With r2SCAN, we obtain for Pd4Al3Ge (space group No. 146) a bulk modulus K of 161 GPa.

With r2SCAN+rVV10, we obtain for BiNbO4 (bismuth orthoniobate) (space group No. 88) a total magnetic moment per atom of 0.00 μB/atom.

With r2SCAN, we obtain for the (130) surface of Cr4Re (space group No. 87) a specific surface energy of 2.81 J/m^2.

With r2SCAN+rVV10, we obtain for La3Ni (space group Pnma) a total magnetic moment per atom of 0.00 μB/atom.

With r2SCAN+U, we obtain for a neutral Fe vacancy in Na2Fe(SO4)F3 (space group No. 11) (Fe-rich) an E_form of 9.91 eV.

Calculations on the (100) surface of monoclinic lanthanum orthotantalate with r2SCAN+rVV10 yield an EA (semi-local DFT) of 2.34 eV and a semilocal ionization energy of 6.30 eV.

Calculations on Sr2GaSe4 (space group No. 14) with HSE06 yield a calculated minimum direct band gap of 1.67 eV and a calculated band gap including spin-orbit coupling of 1.65 eV.

Calculations on Sr4Hf3TiO12 (space group P-1) with DD-r2SCANH with spin-orbit coupling yield a calculated band gap of 5.19 eV.

Calculations on chalcopyrite BeGeAs2 with r2SCAN yield a formation energy from the elements of -0.24 eV/atom.

With r2SCAN+rVV10, we obtain for the (10-1) surface of alpha-arsenic monosulfide a specific surface energy of 0.19 J/m^2.

With r2SCAN+rVV10, we obtain for K2Li2SnTe4 (space group No. 42) a calculated band gap of 1.29 eV.

Calculations on Fe5B3 (space group No. 140) with r2SCAN yield a highest magnetic moment on any atom of 2.42 μ_B, a magnetic polarization J of 1.88 T, an abs((N_↑ − N_↓)/(N_↑ + N_↓)) at EF of 21 % and a lowest energy among non-FM spin configurations, referenced to FM of 103 meV per magnetic atom.

With r2SCAN, we obtain for LiIrIn2 (space group Fm-3m) an atomic volume of 17.0 Å3/atom. As measured, it has a volume of 16.88 Å³/atom (diffraction).

With r2SCAN+rVV10, we obtain for BiTa3O9 (space group P21/m) a density of 8.98 g/cm^3, a ΔE vs. competing phases of 11 meV per atom and a cohesion energy of 6.92 eV/atom.

Calculations on RbCu3S2 (space group No. 12) with HSEsol yield an atomic volume of 18.3 Å3/atom.

With r2SCAN+U, we obtain for LiNiNbO4 (space group No. 95) (remark: the magnetic order is undecided) a highest magnetic moment on any atom of 1.70 μ_B, a magnetic polarization J of 0.31 T and a lowest energy among non-FM spin configurations, referenced to FM of 0.0 meV per magnetic atom.

With r2SCAN, we obtain for Sc15OsMo8O48 (space group Fmm2) a formation energy from the elements of -2.95 eV/atom.

Calculations on 24R-carborundum (space group No. 160) with r2SCAN yield a total magnetic moment per atom of 0.00 μB/atom.

With r2SCAN, we obtain for the (103) surface of KMgIn3 (space group No. 119) (remark: on the In side of (103), next to In and K) an energy barrier for dissociating gaseous H2 on the surface (r²SCAN) of 0.478 eV, a r2SCAN transition-state energy for H2 dissociation of 0.48 eV and a final-state energy for H2 dissociation onto adjacent sites (r2SCAN) of -0.09 eV.

With r2SCAN+rVV10, we obtain for the (10-14) surface of TlErTe2 (space group No. 166) (atoms: as cut) (remark: 4f levels left out) a semilocal ionization energy of 3.69 eV and an EA (semi-local DFT) of 2.94 eV.

Calculations on the (100) surface of β-lead(II) orthovanadate with band alignment (HSE06, as a correction to r2SCAN) yield a HSE06 conduction band offset relative to cubic SiC of 2.36 eV, a HSE06 valence band offset (hole barrier) from cubic SiC of -0.32 eV and a HSE06 barrier height min(Φe, Φh) from SiC (cubic) for the most stable surface orientation of -0.32 eV.

Calculations on Ce2FeO5 (space group Pnma) with r2SCAN+U yield a density of 5.97 g/cm^3 and a ΔE vs. competing phases of 53 meV per atom.

Calculations on Nb4InC3 (space group No. 194) with r2SCAN yield a density of 8.02 g/cm^3, a ΔE vs. competing phases of -11 meV per atom, a cohesion energy of 7.00 eV/atom and a DOS at EF of 0.28 per eV per atom.

Calculations on In4As3P (space group No. 25) with DD-r2SCANH with spin-orbit coupling yield a calculated band gap of 0.61 eV.